- Ir1 Pr1 Pt1 (space group Imma), ε_[100] = -1%, uniaxial: r2SCAN (remark: doubtful: the cell isn't fully relaxed) magnetic moment 0.8 Bohr magnetons per atom
- Ba1 O3 Sb1 (space group R3), at the lattice parameters of BaBiO3: RS-DDH calculated smallest valence-to-conduction band gap at the same k-point 4.044 eV; vs experiment: unstrained Ba1 O3 Sb1 (breathing-distorted cubic perovskite, Fm-3m): smallest direct gap 2.54 eV (powder, 300 K, diffuse reflectance spectroscopy)
- Cu2HgO4 (space group I41/amd): HSE06 calculated band-gap energy 2.1 eV
- Tl4O4Cl2IBr (space group Fmm2): HSE06+D3(BJ) calculated band-gap energy 1.2 eV
- TaAu5 (space group C2/m), +3% biaxial strain in the (001) plane, other dimensions held: r2SCAN average nearest-neighbor distance ⟨d_NN⟩ 2.875 Å, min. Ta–1NN distance 2.855 Å, largest Ta–ligand distance in the first coordination shell 3.096 Å
- In1 N1 Sc2 Zn1 (space group P4/mmm): HSE06 (remark: without LO-TO splitting) highest Γ-point phonon frequency 366 cm-1
- Hg4SnSe5 (space group I4/mmm): HSE06 volume per atom 24 A^3/atom
- ScGaN2 (space group R-3m), -1% uniaxial strain along [0001]: WC volume per atom 10 A^3/atom
- Al1 Cu1 (space group Pm-3m), under biaxial strain of +0.8% in the (001) plane: EAM (force field) strain-induced change in total energy 2.421 meV per atom, mean in-plane stress σ_∥ (positive = tensile) 4.269 GPa
- Ag1 Rh1 V1 W1 (space group Pmmm): r2SCAN formation energy from the elements 0.2 eV/atom
- Cu3 S3 Ta1 Te1 (space group R3m): BEEF-vdW formation energy from the elements -0.6 eV/atom
- Mo3 S1 Se4 Te1 (space group Cm): optB88-vdW volume per atom 22 A^3/atom
- ordered Hg2Se0.5S0.5Po (space group I-4): BLYP+SOC (remark: doubtful: so small a gap may close between the k-points) calculated band-gap energy 0.0 eV
- As1 B4 P1 Sb2 (space group R3m): DSH calculated band-gap energy 1.1 eV
- O1 S1 Sb2 Se1 (space group P1): MS1 m_h* (harmonic average over directions) 0.654 m0
- Al3 Co1 Cr2 (space group P4/mmm): MVS (remark: not the ground state) N(E) within ~0.2 eV of E_F 0.613 states/eV per atom, near-E_F spin polarization -22.69 %, maximum local spin moment 3.067 Bohr magnetons
- Ba2 Ga3 Si1 (space group P6/mmm), under biaxial strain of -2% in the (11-20) plane: HISS N(E) within ~0.4 eV of E_F 0.347 states/eV per atom, strain-induced change in total energy 8.546 meV per atom, mean in-plane stress σ_∥ (positive = tensile) -2.513 GPa
- AlIn3Ge2S2 (space group C2): PBEsol m_h* (harmonic average over directions) 0.542 m0
- Mo1 N4 Ti1 Zr2 (space group P3m1): PBEsol (remark: without LO-TO splitting) highest Γ-point phonon frequency 567 cm-1
- Ta2CN (space group P3m1), -1% biaxial strain in the (0001) plane: PBEsol volume per atom 13 A^3/atom
- Pd3 Si2 (space group R-3m), under biaxial strain of -2.4% in the (0001) plane: MACE-MPA-0 (machine-learned potential) (remark: without LO-TO splitting) highest Γ-point phonon frequency 337 cm-1
- Nb1 Si1 (space group Pnma): PBEsol volume per atom 15 A^3/atom
- Ni3 Sn1 (space group P6_3/mmc), under biaxial strain of +0.8% in the (10-10) plane: SevenNet-l3i5 (machine-learned potential) lowest zone-center optical phonon frequency (negative if imaginary) 83.10 cm-1
- C1 Nb2 Pb1 (space group P6_3/mmc), at the lattice parameters of Nb2GaC: PET-OMat-S (machine-learned potential) lowest zone-center optical phonon frequency (negative if imaginary) 70.32 cm-1